{"formula": "RbKMnF6", "sg": "F-43m, No. 216", "xc": "r2SCAN meta-GGA", "heat of formation [eV atom⁻¹]": -3.01}
{"formula": "BeCd3S2Te2", "sg": "R3m, No. 160", "xc": "r2SCAN meta-GGA", "heat of formation [eV atom⁻¹]": -0.65}
{"formula": "Ag3Br4Cl", "sg": "Cm, No. 8", "xc": "r2SCAN meta-GGA", "heat of formation [eV atom⁻¹]": -0.51}
{"formula": "Mg3Y3Ir2Au", "sg": "P-62m, No. 189", "xc": "optB88-vdW", "remark": "doubtful: it includes the strain energy of another functional's geometry", "heat of formation [eV atom⁻¹]": -0.72}
{"formula": "CrMoPt2Ni12", "sg": "Cmmm", "xc": "GGA-PBEsol", "heat of formation [eV atom⁻¹]": -0.04}
{"formula": "LaPd2Sn2", "sg": "C2/m, No. 12", "xc": "vdW-DF-C09", "heat of formation [eV atom⁻¹]": -0.76}
{"formula": "LaPdSi", "sg": "I41md, No. 109", "xc": "GGA-PBEsol", "heat of formation [eV atom⁻¹]": -0.95}
{"formula": "EuPd3", "sg": "Pm-3m, No. 221", "xc": "HSE06 hybrid DFT", "remark": "doubtful: it includes the strain energy of another functional's geometry", "heat of formation [eV atom⁻¹]": -0.64}
{"formula": "La3Ag2NiGa2Sn", "sg": "Amm2, No. 38", "xc": "GGA-PBEsol", "heat of formation [eV atom⁻¹]": -0.52}
{"formula": "MgRh2", "sg": "P63/mmc, No. 194", "xc": "GGA-PBEsol", "heat of formation [eV atom⁻¹]": -0.26}
{"formula": "Co2AgCu2Al5", "sg": "Cm", "xc": "r2SCAN meta-GGA", "heat of formation [eV atom⁻¹]": -0.21}
{"formula": "barium aluminum oxide", "sg": "Ama2, No. 40", "xc": "HSE06 hybrid DFT", "heat of formation [eV atom⁻¹]": -3.22, "expt.": "BaAl2O4 (P63): formation enthalpy -2324 kJ/mol (298 K, Kubaschewski's thermochemical tables)"}
{"formula": "MgSn2Sb2", "sg": "Cmc21, No. 36", "xc": "DFT-LDA", "remark": "doubtful: it includes the strain energy of another functional's geometry", "heat of formation [eV atom⁻¹]": -0.06}
{"formula": "InCrS3", "sg": "Cmc21, No. 36", "case": "nanosheet, 1 layer", "xc": "r²SCAN+rVV10", "heat of formation [eV atom⁻¹]": -0.86}
{"formula": "In2Ga2Se3Te", "sg": "Pm, No. 6", "case": "nanosheet, 1 layer", "xc": "r²SCAN+D3(BJ)-ATM", "heat of formation [eV atom⁻¹]": -0.55}
{"formula": "barium chromate(VI)", "sg": "Cmcm, No. 63", "xc": "r2SCAN meta-GGA", "heat of formation [eV atom⁻¹]": -2.49, "expt.": "BaCrO4 (orthorhombic, Pnma): formation enthalpy -1426 kJ/mol"}
{"formula": "HfTi2Si2", "sg": "P4/mbm", "xc": "N12", "remark": "doubtful: it includes the strain energy of another functional's geometry", "heat of formation [eV atom⁻¹]": -0.99}
{"formula": "YScPt", "sg": "P-62m, No. 189", "xc": "r2SCAN meta-GGA", "heat of formation [eV atom⁻¹]": -1.05}
{"formula": "Cs2HgTe2", "sg": "Ibam, No. 72", "xc": "PBEsol+D3", "remark": "doubtful: it includes the strain energy of another functional's geometry", "heat of formation [eV atom⁻¹]": -0.90}
{"formula": "Ba6SbAsCl2Br4", "sg": "I4/mmm, No. 139", "xc": "TM", "heat of formation [eV atom⁻¹]": -2.03}
{"formula": "W2V2S5Se3", "sg": "P3m1, No. 156", "xc": "rev-vdW-DF2", "remark": "doubtful: it includes the strain energy of another functional's geometry", "heat of formation [eV atom⁻¹]": -0.85}
{"formula": "NaFeO6I", "sg": "P312, No. 149", "xc": "r2SCAN meta-GGA", "heat of formation [eV atom⁻¹]": -1.02}
{"formula": "AgBS2", "sg": "P21", "xc": "r2SCAN meta-GGA", "heat of formation [eV atom⁻¹]": -0.32}
{"formula": "Ru2CoNi2Al5", "sg": "P4mm, No. 99", "xc": "DFT-LDA", "remark": "doubtful: it includes the strain energy of another functional's geometry", "heat of formation [eV atom⁻¹]": -0.67}
{"formula": "Ta2NbW6Al3", "sg": "Immm, No. 71", "xc": "HSE06 hybrid DFT", "remark": "doubtful: it relaxed to a cell whose proportions differ from the given one's by over 8%", "heat of formation [eV atom⁻¹]": 0.15}
{"formula": "Ba4SSe3", "sg": "Pmmm, No. 47", "xc": "r²SCAN+D4", "remark": "doubtful: it includes the strain energy of another functional's geometry", "heat of formation [eV atom⁻¹]": -2.40}
{"formula": "In5Sb3S3", "sg": "Pmm2, No. 25", "xc": "DFT-LDA", "remark": "doubtful: it includes the strain energy of another functional's geometry", "heat of formation [eV atom⁻¹]": -0.26}
{"formula": "Zr3TiPt4Pd8", "sg": "I4/mmm, No. 139", "xc": "r2SCAN meta-GGA", "heat of formation [eV atom⁻¹]": -0.90}
{"formula": "La6RuTe5", "sg": "C2/m, No. 12", "xc": "SCAN+rVV10", "remark": "doubtful: it includes the strain energy of another functional's geometry", "heat of formation [eV atom⁻¹]": -1.53}
{"formula": "NaAlI4", "sg": "I-4", "xc": "DFT-LDA", "remark": "doubtful: it includes the strain energy of another functional's geometry", "heat of formation [eV atom⁻¹]": -1.18}
{"formula": "PdNi2B", "sg": "Cmcm, No. 63", "xc": "AM05", "remark": "doubtful: it includes the strain energy of another functional's geometry", "heat of formation [eV atom⁻¹]": -0.28}
{"formula": "Cd2Hg3Te5", "sg": "Imm2, No. 44", "xc": "MACE-MPA-0 (machine-learned potential)", "heat of formation [eV atom⁻¹]": -0.31}